- Zn5S3Se2 (space group R3m), +1.2% uniaxial strain along [1-100]: PET-OMat-S (machine-learned potential) energy relative to the unstrained cell 0.819 meV/atom, uniaxial stress, positive in tension 1.008 GPa
- ZnSnS2 (space group No. 166), +1% strain applied along the [0001] axis: DFT (LDA) volume 23.3 Å³/atom
- Mn5O8 (space group C2/m): DFT (PBEsol) lattice constant a 9.581 Å, lattice constant b 5.661 Å, lattice constant c 4.859 Å, density 5.141 g/cm³, mean distance to the nearest neighbour 1.886 Å, β of the conventional cell 99.25 °; vs experimental value: a = 10.325 Å (9 K, neutron powder diffraction, on the paper's own axes), density 4.85 g/cm³ (monoclinic, 293 K)
- 2H-SnS2 (space group P-3m1), -2.4% uniaxial strain along [1-100]: PBE+D3(BJ) lowest optical phonon at the zone centre (negative if imaginary) 197.7 cm⁻¹, mean electronic relative permittivity 8.017; vs experimental value: unstrained SnS2 (P-3m1): electronic permittivity 7.6 (in the basal plane)
- Mg5SSe3Te (space group Imm2): PET-OMat-S (machine-learned potential) lowest optical phonon at the zone centre (negative if imaginary) 42.96 cm⁻¹
- Ru2CaSrO6 (space group No. 121), +1.5% strain applied along the [100] axis: DFT (PBE) density of states within about 0.2 eV of the Fermi level 0.481 states/eV per atom, spin polarisation near the Fermi level -44.48 %, largest spin moment on one atom 1.326 μB, energy relative to the unstrained cell 1.294 meV/atom, uniaxial stress, positive in tension 2.389 GPa
- ordered ReSe0.5Te1.5 (space group No. 156), P = 6 GPa: DFT (r2SCAN) density of states within about 0.2 eV of the Fermi level 0.676 states/eV per atom
- Al5NbTi2 (space group No. 25): DFT (r2SCAN) (remark: doubtful: it includes the strain energy of another functional's geometry) formation energy -0.44 eV/atom
- SnTlF3 (space group No. 221): rSCAN calculated band gap 0.42 eV
- ScLa3O6 (space group No. 148): DFT (PBE) volume 16.7 Å³/atom
- face-centered cubic Ta: PET-OMAD-S (machine-learned potential) energy relative to the bcc structure 261.9 meV/atom
- Tl3Cl2Br (space group P-6m2): DFT (PBEsol) mean electron effective mass 0.25 m_e